Computed values

## RhHfSi [P-62m]
SevenNet-0 (machine-learned potential) results
remark: without LO-TO splitting
highest Γ-point phonon frequency: 338 cm⁻¹

## HgMgSeTe [R3m]
MACE-MPA-0 (machine-learned potential) results
remark: without LO-TO splitting
highest Γ-point phonon frequency: 223 cm⁻¹

## ordered In0.5Ga0.5Se [R3m]
PET-MAD-S 1.6+D3(BJ) (machine-learned potential) results
remark: without LO-TO splitting
highest Γ-point phonon frequency: 267 cm⁻¹

## ordered Sn0.4Si0.6 [R-3m], on the lattice of Ge2Si3
PET-OMat-S (machine-learned potential) results
remark: without LO-TO splitting
highest Γ-point phonon frequency: 517 cm⁻¹

## InGaAsSb [P3m1]
GGA-PBE results
remark: without LO-TO splitting
highest Γ-point phonon frequency: 228 cm⁻¹

## WZrC2 [P-6m2]
SevenNet-0 (machine-learned potential) results
remark: without LO-TO splitting
highest Γ-point phonon frequency: 616 cm⁻¹

## magnesium titanate (MgTiO3) [I4/mcm]
rigid-ion Morse (force field) results
remark: without LO-TO splitting
highest Γ-point phonon frequency: 945 cm⁻¹
measured: MgTiO3 (R-3): highest zone-centre phonon 714 cm⁻¹ (powder, 293 K, Raman spectroscopy)

## ScSb3Se2Te4 [R3m]
PET-OMat-S+D3(BJ) (machine-learned potential) results
remark: without LO-TO splitting
highest Γ-point phonon frequency: 244 cm⁻¹